Simulation summary

Ag<sub>2</sub>Al<sub>2</sub>Se<sub>3</sub>S (#5); hybrid DFT (HSE06); calculated E<sub>g</sub>: 2.54 eV
Co4Ni (I4/m); HSE12s (remark: doubtful: the cell isn't fully relaxed); calculated E<sub>g</sub>: 0.00 eV
AgBC4N4 (P-43m); SCAN+rVV10; calculated E<sub>g</sub>: 4.51 eV
β-ZrSi (Cmcm), (100) surface, 7.5 Å film; DFT (r2SCAN); calculated E<sub>g</sub>: 0.00 eV; vs observed: bulk ZrSi (B27, Pnma): band gap 0 eV (metallic, no gap)
(110) Ti<sub>3</sub>Ir<sub>2</sub>Pt surface (#123), slab thickness = 8.1 Å; hybrid DFT (HSE06); calculated E<sub>g</sub>: 0.00 eV
BeZn<sub>3</sub>Se<sub>4</sub> (#160); HISS; calculated E<sub>g</sub>: 3.22 eV
(11-20) NaLiBe<sub>2</sub>P<sub>2</sub> surface (#164), slab thickness = 5.5 Å; HSEsol; calculated E<sub>g</sub>: 1.97 eV
Ba<sub>2</sub>HgAs<sub>2</sub> (#36); hybrid DFT (HSE06); calculated E<sub>g</sub>: 0.63 eV
ScNbO4 (C2/c); HISS; calculated E<sub>g</sub>: 5.80 eV; vs observed: ScNbO4 (monoclinic wolframite-type, P2/c): band gap 4.8 eV (powder, UV-vis diffuse reflectance)
(110) Cs<sub>2</sub>Ni<sub>3</sub>Te<sub>4</sub> surface (#69), slab thickness = 11.4 Å; DFT (PBEsol); calculated E<sub>g</sub>: 0.00 eV
Co<sub>3</sub>Si<sub>2</sub>Ge (#164); PBEsol+DMFT; calculated E<sub>g</sub>: 0.00 eV
YCuP (#187); HISS; calculated E<sub>g</sub>: 0.00 eV
(110) Nb<sub>3</sub>Cr surface (#225), slab thickness = 4.5 Å; DFT (LDA); calculated E<sub>g</sub>: 0.00 eV
IrBiP (P21/c), (001) surface, 5.9 Å film; mBEEF; calculated E<sub>g</sub>: 0.00 eV
(001) Ir<sub>2</sub>In<sub>5</sub> surface (#15), slab thickness = 3.8 Å; hybrid DFT (HSE06); calculated E<sub>g</sub>: 0.00 eV
Mg2HgZnS4 (P3m1), (11-20) surface, 8.0 Å film; HSEsol; calculated E<sub>g</sub>: 3.01 eV
rubidium hexabromotellurate(IV) (#87), (101) surface plane, slab thickness = 18.6 Å; HSEsol; calculated E<sub>g</sub>: 2.85 eV; vs observed: bulk Rb2TeBr6 (Fm-3m): optical gap 2.0 eV (300 K, diffuse reflectance)
Ir6Zn5Ge (Cmmm), (010) surface, 12.7 Å film; HSEsol; calculated E<sub>g</sub>: 0.00 eV
(101) VRh surface (#123), slab thickness = 4.3 Å; r2SCAN+rVV10; calculated E<sub>g</sub>: 0.00 eV
(11-20) B<sub>5</sub>P<sub>2</sub>AsSb<sub>2</sub> surface (#160), slab thickness = 3.4 Å; hybrid DFT (HSE06); calculated E<sub>g</sub>: 2.02 eV
(001) Pt<sub>8</sub>Te surface (#139), slab thickness = 5.9 Å; r2SCAN+SOC; calculated E<sub>g</sub>: 0.00 eV
(100) LaIr<sub>2</sub>B<sub>2</sub>C surface (#139), slab thickness = 5.8 Å; vdW-DF-cx; calculated E<sub>g</sub>: 0.00 eV
Fe<sub>3</sub>As (#194); PBEsol+DMFT; calculated E<sub>g</sub>: 0.00 eV
YAuCuIn, (110)-oriented slab, roughly 10 Å in thickness, outermost Au sites occupied by Pt; DFT (r2SCAN); calculated E<sub>g</sub>: 0.00 eV
ZrHgS<sub>2</sub> (#15); HISS; calculated E<sub>g</sub>: 0.00 eV
orthorhombic CaZrO3 (Pnma); hybrid DFT (HSE06); calculated E<sub>g</sub>: 5.68 eV
HfTaSe<sub>2</sub>Te<sub>2</sub> (#12); r2SCAN+D3(BJ)-ATM; calculated E<sub>g</sub>: 0.00 eV
stannite Zn<sub>2</sub>CuGaSe<sub>4</sub> (#121); TASK; calculated E<sub>g</sub>: 1.69 eV
V4GeSiN2 (P-6m2); HSE12s; calculated E<sub>g</sub>: 0.00 eV
Zn<sub>3</sub>Cd<sub>2</sub>S<sub>4</sub>Se (#1); GLLB-SC; calculated E<sub>g</sub>: 2.65 eV
Mg<sub>3</sub>Zr<sub>4</sub> (#139); HSEsol; calculated E<sub>g</sub>: 0.00 eV
MgZrRhZn (F-43m), (110) surface, 6.8 Å film; r2SCAN-L; calculated E<sub>g</sub>: 0.00 eV